Computed values

With HSE06@PBE, we obtain for trigonal CaCd2P2 (space group P-3m1, #164) ((0001)-plane biaxial strain: -1%) a calculated band gap of 1.71 eV. Experimentally, unstrained CaCd2P2 (P-3m1) has a band gap of 1.58 eV (powder, photoluminescence). Calculations on trigonal Na2CuCl3 (space group P-3m1, #164) (under 12 GPa pressure) with HSE06+D3(BJ) yield a calculated band gap of 4.61 eV. With PBE+D3, we obtain for tetragonal Ba3Si2 (space group P4_32_12, #96) a hole effective mass (harmonic mean over directions) of 1.674 m₀. With DFT (PBEsol), we obtain for Hg5S2Se2Te (space group Imm2) (+4.5% shear strain between [010] and [100]) a mean NN distance of 2.630 angstrom, a shortest bond length from Hg to its first coordination sphere of 2.570 angstrom and a longest Hg–neighbour distance in the first coordination sphere of 2.788 angstrom.